Q: What does HSE06+D3 give for ITbTe (Pmmn) (remark: 4f levels left out)?
A: The calculated minimum vertical gap between the valence and conduction bands is 1.87 eV and the calculated band gap with SOC is 1.58 eV.

Task: estimate the r2SCAN result for D019 Al₃Y (P6₃/mmc).
Answer: γ (most stable face and termination) 1.16 J m-2 and Φ (lowest-energy face, lowest-energy termination) 3.31 eV

Q: What does r2SCAN+rVV10 give for strontium lanthanum oxide (Sr₂La₂O₅) (Cmce)?
A: The rigidity modulus is 49 GPa and the Young's modulus of elasticity is 129 GPa.

Task: estimate the G0W0 from r2SCAN result for barium strontium oxide (Ba₃Sr₄O₇) (Immm).
Answer: calculated smallest vertical QP gap minus fundamental QP gap (G₀W₀ without e–h interaction) 0.01 eV

Task: estimate the r2SCAN result for anti-bixbyite N₂Zn₃ (no spin).
Answer: cell volume per atom 11.5 A^3/atom

Task: estimate the DD-r2SCANH with spin-orbit coupling result for chalcopyrite CuGaS2 (I-42d).
Answer: calculated bandgap 2.24 eV
As measured, it has a band gap of 2.4 eV (chalcopyrite).

Task: estimate the r2SCAN+rVV10, with faces that a learned potential relaxed and DFT didn't result for lanthanum tin oxide (La₂Sn₂O₇) (C2/m).
Answer: E_form of a 5 nm particle from MLFF-relaxed slabs not re-relaxed in DFT -2.476 eV/atom

Task: estimate the HSEsol result for chalcopyrite GeSb₂Zn.
Answer: formation energy per atom -0.04 eV/atom

Q: What does r2SCAN+rVV10 give for Tl2Cu2SnTe4 (Ibam)?
A: The cell volume per atom is 29.8 A^3/atom.

Q: What does r2SCAN+rVV10 give for copper nickel sulfide (CuNiS₂) (R3m)?
A: The formation energy per atom is -0.36 eV/atom.

Q: What does HSE06 give for rubidium zinc tin sulfide (Rb₂ZnSnS₄) (I4̄)?
A: The calculated bandgap is 3.10 eV.

Q: What does r2SCAN give for the (101) surface of Nd4SmN4 (C2/m)?
A: The specific surface energy is 0.88 J m-2.

Q: What does r2SCAN give for ScPt2Si (Cmcm)?
A: The rigidity modulus is 78 GPa and the Young's modulus of elasticity is 206 GPa.

Task: estimate the r2SCAN+U+rVV10 result for the (1 0 2̄) surface plane of sodium nickel oxide (Na₂Ni₃O₅) (C2/m).
Answer: work function 4.52 eV

Task: estimate the r2SCAN result for cubic spinel CdIn₂O₄.
Answer: crystal density 6.93 g/cm3, energy above the convex hull of competing phases -17 meV atom⁻¹ and crystal binding energy relative to isolated atoms 4.16 eV/atom
Experimentally, it has a density of 6.92 g/cm³ (spinel, powder).

Task: estimate the r2SCAN+rVV10 result for platinum sulfide (Pt₅S₄) (P2₁/c).
Answer: crystal density 12.21 g/cm3, energy above the convex hull of competing phases 52 meV atom⁻¹, crystal binding energy relative to isolated atoms 5.18 eV/atom and electronic DOS g(EF) 0.32 per eV per atom

Task: estimate the r2SCAN+rVV10 result for the Fe-Al compound Fe₈Al₃ (R3̄m).
Answer: formation energy per atom -0.17 eV/atom

Q: What does r2SCAN+rVV10 give for AlCdSSb (Pca2₁)?
A: The crystal density is 4.56 g/cm3, the energy above the convex hull of competing phases is 47 meV atom⁻¹ and the crystal binding energy relative to isolated atoms is 3.27 eV/atom.

Task: estimate the RPBE result for the (0001) surface of TlY3N2 (P63/mmc).
Answer: ΔE_H (RPBE) -1.22 eV

Q: What does r2SCAN give for the Li-Zn-Ga compound Li₃Zn₂Ga₉ (Immm)?
A: The formation energy per atom is -0.16 eV/atom.

Task: estimate the r2SCAN, against HSE06's band edges result for interstitial Ag in 3C-SiC (F-43m).
Answer: trap depth of the deepest defect level, relative to the nearest band edge 0.43 eV

Task: estimate the r2SCAN result for Mg4VO5 (I4/m).
Answer: crystal density 4.01 g/cm3, energy above the convex hull of competing phases 24 meV atom⁻¹ and crystal binding energy relative to isolated atoms 5.38 eV/atom

Task: estimate the HSE06 result for As₂BaS₄ (P2₁/c).
Answer: calculated minimum vertical gap between the valence and conduction bands 2.27 eV and calculated band gap with SOC 2.16 eV

Q: What does derived from HSE06, and from the study of doping limits (r2SCAN, against HSE06's band edges) give for Ca₃Ge₃In₂O₁₂ (Ia3̄d)?
A: The separation of the n-type and p-type Fermi-level pinning energies is 3.47 eV.

Task: estimate the r2SCAN result for a dilute Mg solute in HfTiN2 (R-3m).
Answer: dilute heat of solution of Mg -1.34 eV, solution energy of Mg at the solubility limit 0.00 eV and misfit volume of Mg -3.1 Å3

Q: What does HSE06 give for Cd2GeSiAs4 (I-4)?
A: The valence-band Nv*K* at the HSE06 level is 1.1, the HSE06 hole effective mass along the lightest direction is 0.16 m₀, the HSE06 hole effective mass along the heaviest direction is 0.42 m₀, the minimum vertical separation between the two highest valence bands near the VBM (HSE06) is 0.18 eV, the assured p-type complexity factor at the HSE06 level is 1.1 and the assured valence-band density of states effective mass at the HSE06 level is 0.29 m₀.

Q: What does r2SCAN give for the (2 0 1) surface plane of IrPSe (P2₁3)?
A: The specific surface energy is 1.73 J m-2.

Q: What does r2SCAN+DMFT at 600 K with a fixed double counting give for Fe7Ni3 (C2/m) (double counting: fixed, kelvin: 600)?
A: The spectral weight on magnetic ions normalised to the total at the poorer edge of the DMFT energy gap, assigned 0 if there is no gap or a broad band sets it is 0.00 %.

Q: What does HSE06 give for AgCuSiTe₄Zn (I4̄)?
A: The calculated minimum vertical gap between the valence and conduction bands is 1.65 eV and the calculated band gap with SOC is 1.44 eV.

Q: What does r2SCAN+rVV10 give for the (11-1) surface of Pb7CdTi12O32 (Cm)?
A: The specific surface energy is 0.87 J m-2.

Q: What does r2SCAN+rVV10 give for scheelite-type BaMoO₄ (I4₁/a)?
A: The formation energy per atom is -2.80 eV/atom.
As measured, it has a formation enthalpy of -1550 kJ/mol (scheelite, tetragonal, powder, 298.15 K, solution calorimetry).

Q: What does r2SCAN give for GeMg₂P₄Si (I4̄)?
A: The crystal density is 2.64 g/cm3, the energy above the convex hull of competing phases is 1 meV atom⁻¹ and the crystal binding energy relative to isolated atoms is 3.65 eV/atom.